Simulation summary

According to RPBE, AlFeLa2O6 (space group P4/mmm, no. 123) (at 1.5 GPa) has a theoretical E_g of 0.00 eV.
At the HSE level, BiScO3 (space group P3m1) shows a theoretical E_g of 2.42 eV.
According to PBEsol+D3, a sheet of InGaS2 (on the lattice of InGaSe2) has a theoretical E_g of 1.28 eV.
As measured, Cd0.5Zn0.5S0.5Se0.5 (wurtzite, P63mc) has a band gap of 2.45 eV (film, 300 K, optical transmission). According to HSE06@PBE, ZnCdSSe (space group Pmm2, no. 25) (+3.6% uniaxial strain along [010], other dimensions held) has a theoretical E_g of 1.72 eV.